Calculated properties

KAlSi [F-43m] by PBEsol (remark: doubtful) => mean lattice thermal conductivity at 300 K 3.797 W/(m K), mean lattice thermal conductivity at 300 K with a single isotope of each element 3.806 W/(m K)
BeHgS2 [P3m1, #156] by LDA => volume 18.7 Å³ per atom
Zn4TeSe3 [P-43m, #215] by PBEsol => formation energy -0.58 eV per atom
VRuN [P4/nmm, #129] by PET-OMAD-S (machine-learned potential) => shear modulus (Hill average) 152.5 GPa, Young's modulus (Hill average) 390.5 GPa, elastic constant C11 492.5 GPa, elastic constant C12 248.7 GPa, elastic constant C13 175.3 GPa, elastic constant C33 490.9 GPa
AuGa2 [Fm-3m, #225] by PBE => bulk modulus 67 GPa
fcc Au by PBEsol => density of states within about 0.2 eV of the Fermi level 0.283 states/eV per atom, mean Fermi velocity 13.39 10⁵ m/s, shear modulus (Hill average) 24.31 GPa, Young's modulus (Hill average) 69.72 GPa, elastic constant C11 194.6 GPa, elastic constant C12 167.4 GPa [experiment: shear modulus = 28.5 GPa (polycrystal, hard-drawn), Young's modulus = 81 GPa (fcc), C11 = 186 GPa (fcc, single crystal, 298 K), C12 = 166 GPa (single crystal)]
SrMg2Sb2 [P-3m1, #164] by HSE06@PBE => calculated smallest direct gap 2.143 eV
RbN3 [R-3m] by SevenNet-l3i5+D3(BJ) (machine-learned potential) => lowest optical phonon at the zone centre (negative if imaginary) 109.2 cm⁻¹
galena (PbS) [Fm-3m], started as rocksalt by PBEsol => formation energy -0.57 eV per atom [experiment: formation enthalpy = -24 kcal/mol (galena, 298 K)]
fcc Cu, biaxial ε∥ = +0.75%, (001) plane by r2SCAN => density of states within about 0.2 eV of the Fermi level 0.285 states/eV per atom, mean Fermi velocity 11.40 10⁵ m/s, Drude plasma energy (mean over directions) 9.263 eV, Drude plasma energy (in the basal plane) 9.270 eV, Drude plasma energy (along c) 9.249 eV, resistivity times mean free path, ρλ (mean over directions) 6.591 10⁻¹⁶ Ω m² [experiment: unstrained Cu (Fm-3m): plasma energy = 9.04 eV (unscreened Drude value), plasma energy = 8.88 eV (Drude fit to measured dielectric function)]
TiNbMoAl [F-43m] by SevenNet-0 (machine-learned potential) => formation energy -0.31 eV per atom
PbFCl-type SrFBr by PBEsol => density 4.854 g/cm³, mean distance to the nearest neighbour 2.730 Å, lattice constant a 4.185 Å, lattice constant c 7.288 Å, mean distance from the Br site to its 13 nearest neighbours 3.386 Å [experiment: a = 4.218, c = 7.337 Å (PbFCl type)]
KNaCl2 [P4/mmm, #123] by PBEsol => density 2.073 g/cm³, mean distance to the nearest neighbour 2.985 Å, mean distance from Na to its 6 nearest neighbours 2.986 Å, mean distance from K to its 6 nearest neighbours 2.986 Å [experiment: Na0.5K0.5Cl (alloy, Fm-3m): density = 2.0538 g/cm³ (X-ray density from lattice constant)]
TiNiGe [F-43m, #216], keeping the TiPtGe lattice by r2SCAN+rVV10 => net magnetic moment 0.00 μB per atom
chalcopyrite LiInTe2 [I-42d] by PET-OMAD-S (machine-learned potential) => shear modulus (Hill average) 11.92 GPa, Young's modulus (Hill average) 31.15 GPa, elastic constant C11 36.46 GPa, elastic constant C12 21.09 GPa, elastic constant C13 21.79 GPa, elastic constant C33 39.71 GPa
KTaO3 [Pm-3m], -1.2% biaxial strain in the (001) plane by PBEsol => mean electron effective mass 0.38 electron masses [experiment: unstrained KTaO3 (perovskite, Pm-3m): electron mass = 0.8 m_e (density-of-states, Seebeck coefficient)]
NbZr2CN2 [I4mm, #107] by PBE => density of states within about 0.2 eV of the Fermi level 0.306 states/eV per atom
K4H3I [Pm-3m, #221] by PBEsol => bulk modulus 13 GPa
BNO4 [I-4] by PET-OMAD-S (machine-learned potential) => lowest optical phonon at the zone centre (negative if imaginary) 294.2 cm⁻¹, mean lattice thermal conductivity at 300 K 75.75 W/(m K), lattice thermal conductivity across the c axis at 300 K 75.94 W/(m K), lattice thermal conductivity along the c axis at 300 K 75.37 W/(m K), mean lattice thermal conductivity at 300 K with a single isotope of each element 76.47 W/(m K)
VSe [P63/mmc] by SevenNet-l3i5 (machine-learned potential) (remark: not the ground state) => lowest optical phonon at the zone centre (negative if imaginary) -122.2 cm⁻¹
Pd2AgSn [P-6m2], on the lattice of Au2AgSn by PBEsol => density of states within about 0.2 eV of the Fermi level 0.370 states/eV per atom, mean Fermi velocity 6.609 10⁵ m/s, Drude plasma energy (mean over directions) 5.236 eV, Drude plasma energy (in the basal plane) 5.526 eV, Drude plasma energy (along c) 4.602 eV, resistivity times mean free path, ρλ (mean over directions) 14.41 10⁻¹⁶ Ω m²
GaBAs2 [R3m, #160], biaxial ε∥ = +0.8%, (0001) plane by PBEsol => elastic constant C33 220.4 GPa, elastic constant C44 58.51 GPa, energy relative to the unstrained cell 1.105 meV/atom, mean in-plane stress, positive in tension 1.573 GPa, Poisson's ratio (Hill average) 0.210, longitudinal speed of sound in a polycrystal 5.725 km/s
cuprite (Cu2O), biaxial ε∥ = -0.5%, (001) plane by rev-vdW-DF2 => hole mass (harmonic mean over directions) 0.413 m_e, energy relative to the unstrained cell 0.104 meV/atom, mean in-plane stress, positive in tension -0.240 GPa [experiment: unstrained Cu2O (cuprite, Pn-3m): hole mass = 0.7 m_e (single crystal, 1.2 K, magneto-absorption up to 32 T with exciton level fit)]
MgSc [Pm-3m, #221], keeping the MgLa lattice by r2SCAN => electrons' mean free path at 300 K 3.806 nm